Simulation summary

Compound & Symmetry & Functional & Remark & Heat of formation [eV/atom] & measured \\
\hline
monoclinic intermetallic MnCo$_{3}$ & P2/m, no. 10 & PBEsol & doubtful: it includes the strain energy of another functional's geometry & 0.15 & - \\
tetragonal intermetallic Zr$_{2}$Ni$_{2}$In & P4/mbm, no. 127 & PBE & - & -0.52 & - \\
cubic caesium lead iodide & Pm$\bar{3}$m, no. 221 & LDA & - & -1.29 & CsPbI3 (Pnma): formation enthalpy -538.9 kJ/mol (solution calorimetry in DMSO) \\
monoclinic WTi$_{3}$Si$_{2}$Ge$_{2}$ & Pm, no. 6 & LDA & doubtful: it includes the strain energy of another functional's geometry & -0.41 & - \\